Computed values

[MACE-MPA-0 (machine-learned potential)] ordered Cd0.5Zn0.5O (space group P-4m2): V/N = 14.5 A^3/atom
[SevenNet-l3i5 (machine-learned potential)] NiSi2 (space group I4/mmm) (remark: doubtful: it relaxed to a cell whose proportions differ from the given one's by over 8%): V/N = 12.0 A^3/atom; vs experiment: NiSi2 (Fm-3m): volume = 13.17 Å³/atom (diffraction)
[MACE-MPA-0 (machine-learned potential)] Ta3W2C5 (space group Immm), +0.5% isotropic strain within the (001) plane: V/N = 11.0 A^3/atom
[DFT-LDA] Ti2ZrS3Se3 (space group P3m1), +1.5% uniaxial deformation along [1-100]: V/N = 19.9 A^3/atom
[DFT (PBEsol)] Hf2NbN3 (space group Cmmm): V/N = 11.1 A^3/atom
[DFT (PBE)] MgS (space group P6_3mc), -1% uniaxial deformation along [1-100]: V/N = 23.0 A^3/atom; vs experiment: unstrained MgS (Fm-3m): volume = 17.61 Å³/atom (diffraction)
[PET-OMAD-S (machine-learned potential)] Co3NiSi8 (space group R-3m), at a pressure of 5 GPa: V/N = 12.3 A^3/atom
[DFT (PBE)] InAlO3 (space group R-3c): V/N = 10.3 A^3/atom
[DFT (PBEsol)] B20 NiSi (space group P2_13), -1.2% isotropic strain within the (001) plane: V/N = 11.1 A^3/atom; vs experiment: unstrained NiSi (Pnma): volume = 12.15 Å³/atom (diffraction)
[DFT (PBE)] TiTaAl2 (space group P3m1), -1.2% biaxial strain in the (0001) plane: V/N = 16.9 A^3/atom
[SevenNet-l3i5 (machine-learned potential)] Co4Pd (space group Cmcm), -1.5% uniaxial deformation along [100]: V/N = 12.1 A^3/atom
[DFT (PBEsol)] CaFe2O4 (space group Cmcm), -2% uniaxial strain along [001]: V/N = 10.0 A^3/atom
[DFT (PBEsol)] BiSb (space group P6_3/mmc): V/N = 31.5 A^3/atom
[MACE-MPA-0 (machine-learned potential)] Al2InGa3Sb6 (space group P31m): V/N = 30.8 A^3/atom
[DFT (PBE)] HgHfNSb (space group P3m1): V/N = 26.0 A^3/atom
[PW91] Ti4C3N (space group Pm-3m): V/N = 10.0 A^3/atom
[DFT (PBE)] ZrV2H4 (space group I41/a), +1.2% biaxial strain in the (110) plane: V/N = 8.5 A^3/atom
[DFT (PBE)] NaLiTa2O6 (space group R32): V/N = 11.5 A^3/atom
[PET-OMat-S (machine-learned potential)] TiNbRu4Al2 (space group R-3m), -1% isotropic strain within the (0001) plane: V/N = 14.3 A^3/atom
[MACE-MPA-0 (machine-learned potential)] Hg2GaAlS4 (space group I-4) (remark: doubtful: it relaxed to a cell whose proportions differ from the given one's by over 8%): V/N = 25.0 A^3/atom
[RPBE] rock-salt YS (space group Fm-3m): V/N = 21.6 A^3/atom; vs experiment: volume = 20.65 Å³/atom (diffraction)
[DFT (PBEsol)] Hg3Zn3S5Se (space group P3m1), -2% isotropic strain within the (0001) plane: V/N = 22.1 A^3/atom
[DFT (PBE)] Sc2InN3 (space group P-3m1), -1.2% isotropic strain within the (0001) plane: V/N = 11.7 A^3/atom
[DFT (PBEsol)] PbFCl-type YOCl: V/N = 16.4 A^3/atom; vs experiment: volume = 16.75 Å³/atom (diffraction)